compound, space group, case, observed, method, remark, result
SiGe5, P3m1, -, -, DFT (PBE), -, ρ 4.672 g/cm3; average nearest-neighbour interatomic distance 2.455 Å; lattice parameter a 4.032 Å; unit-cell parameter c 9.876 Å; mean Si-site bond distance (CN = 4) 2.447 Å
Cr3Si-type trimolybdenum silicide, -, -, "formation enthalpy -125.2 kJ/mol (298 K, combustion calorimetry)", DFT (PBEsol), -, formation energy per atom -0.37 eV atom⁻¹
TiMoSSe3, P3m1, -, -, r²SCAN+rVV10, doubtful, density of states N(E) averaged over approximately EF ± 0.2 eV 0.200 states/eV per atom
Y4SbO4Cl, P2/m, -, -, MACE-MPA-0 (machine-learned potential), without LO-TO splitting, highest phonon wavenumber at q = 0 (without LO–TO splitting) 413 cm-1
ZrMnGa2, Cmmm, -, -, DFT (PBEsol), -, density of states N(E) averaged over approximately EF ± 0.2 eV 0.609 states/eV per atom; spin polarisation of the electronic states near the Fermi level 1.99 %; largest local magnetic moment (spin contribution) 2.729 Bohr magnetons
Ga7AlP2As6, R3, (0001) plane strained biaxially by +2.4%, -, HSE06 hybrid DFT, -, "calculated direct gap Eg,dir 0.316 eV"
Ti2NbVN4, Pmmm, -, -, MS2, -, density of states N(E) averaged over approximately EF ± 0.2 eV 0.552 states/eV per atom
β-tridymite silicon dioxide, P63/mmc, strained +2.25% in shear between [0001] and [1-100], "SiO2 (amorphous): electron mass 0.5 m_e (film, tunnelling effective mass, thermally grown thin oxide, Fowler-Nordheim tunnelling)", DFT (PBE), -, electron band mass 0.59 m_e
KZrPBr2, P-6m2, -, -, PET-MAD-S 1.6 (machine-learned potential), -, elastic stiffness coefficient c44 19.52 GPa; Poisson's ratio νH in the Hill approximation 0.366
Fe4CoPd2Ni, R3m, -, -, r2SCAN meta-GGA, -, density of states N(E) averaged over approximately EF ± 0.2 eV 0.890 states/eV per atom; spin polarisation of the electronic states near the Fermi level -73.52 %; largest local magnetic moment (spin contribution) 3.139 Bohr magnetons
BAl3N4, Cm, -, -, DFT (PBEsol), -, electron band mass 0.51 m_e
Pt7Ge2Si2, P3m1, -, -, SevenNet-l3i5 (machine-learned potential), -, lowest zone-center optical phonon frequency (negative if imaginary) -48.63 cm-1
zinc-blende aluminum arsenide, -, -, "a = 5.661 Å (zincblende, 298 K), density 3.731 g/cm³ (cubic, single crystal)", r2SCAN meta-GGA, -, lattice parameter a 5.677 Å; ρ 3.699 g/cm3; average nearest-neighbour interatomic distance 2.458 Å
LiAgP2Se6, C2, -, -, DFT (PBEsol), -, formation energy per atom -0.23 eV atom⁻¹
K4NiPdAs4, C2/m, -, -, revPBE, doubtful: it includes the strain energy of another functional's geometry, formation energy per atom -0.44 eV atom⁻¹
CdHgSnTe4, I-4, -, -, DFT (PBE), without LO-TO splitting, highest phonon wavenumber at q = 0 (without LO–TO splitting) 179 cm-1
Ga7AlP3As5, Cm, (001) plane strained biaxially by -0.8%, -, PBE0@PBE, -, "calculated direct gap Eg,dir 2.458 eV"
AlIn2N3, P-3m1, on the lattice of AlSc2N3, -, DFT (PBE), -, lowest zone-center optical phonon frequency (negative if imaginary) 130.2 cm-1
InGaO3, Cm, (100) plane strained biaxially by -1.5%, -, DFT (PBE), -, electron band mass 0.17 m_e
GaB7N8, Imm2, pressurized to 0.5 GPa, -, r²SCAN+D3(BJ), -, volume 9.6 Å³/atom
Ba2ZrSnO6, P4/mmm, -, -, DFT (PBEsol), -, ρ 6.682 g/cm3; average nearest-neighbour interatomic distance 2.244 Å; lattice parameter a 4.175 Å; unit-cell parameter c 8.279 Å; mean Sn-site bond distance (CN = 6) 2.075 Å
WS3, P4/nmm, -, -, PBE+D3(BJ), -, volume 28.4 Å³/atom
AgLiTa2O6, Cmmm, pressurized to 4 GPa, -, DFT (PBE), -, electron band mass 0.42 m_e
CaAu2Cd, Fm-3m, -, -, LDA (VWN), -, density of states N(E) averaged over approximately EF ± 0.2 eV 0.379 states/eV per atom; mean magnitude of the group velocity on the Fermi surface 9.321 10⁵ m/s
Th2SbO2I, P4mm, -, -, r2SCAN meta-GGA, doubtful: it relaxed to a cell whose proportions differ from the given one's by over 8%, calculated band gap 0.37 eV
Bi3SbTe6, -, "sheet, -1.5% biaxial strain in its plane", -, DFT (PBEsol), -, electron affinity χ 4.16 eV
W2Mo2S3Se5, Pm, (001) plane strained biaxially by +2.4%, -, HSE06@PBE, -, "calculated direct gap Eg,dir 1.648 eV"
MoWAl2N4, P3m1, -1.5% [0001] uniaxial strain, -, DFT (PBE), -, density of states N(E) averaged over approximately EF ± 0.4 eV 0.593 states/eV per atom
monoclinic Li2MnO3, -, +0.8% [010] uniaxial strain, -, PBE+U, doubtful, direction-averaged hole mass mh (harmonic mean) 1.993 m_e
BaRhAgAs2, I-4m2, (001) plane strained biaxially by +3%, -, DFT (PBEsol), -, volume 21.7 Å³/atom
In2GaTl2Sb5, Imm2, -, -, DFT (PBE), -, calculated band gap 0.00 eV
CuAu-ordered Ga2PAs, -, "under biaxial strain of -3% in the (001) plane, other dimensions fixed", -, DFT (PBEsol), without LO-TO splitting, highest phonon wavenumber at q = 0 (without LO–TO splitting) 372 cm-1